DFT results

[optB88-vdW] Y2Pt6Al (C2/m), (001) surface, 12.0 Å film: density of states N(E) averaged over approximately EF ± 0.2 eV = 0.458 states/eV per atom
[PBEsol] rhombohedral ZrTi₆Ge₄ (R3̄m, #166): density of states N(E) averaged over approximately EF ± 0.4 eV = 0.949 states/eV per atom
[HSE06+D3] rhombohedral SnSe₂ (R3̄m, #166): atomic volume = 27 Å³/atom [experiment: SnSe2 (P-3m1): volume = 25.74 Å³/atom (diffraction)]
[r²SCAN] trigonal Zn₄Ge₄Te₃Se (P3m1, #156) (remark: doubtful: the cell and its end members may not have kept one structure): E_mix (ref. ZnGeTe and ZnGeSe, both P3m1) = 7.318 meV per atom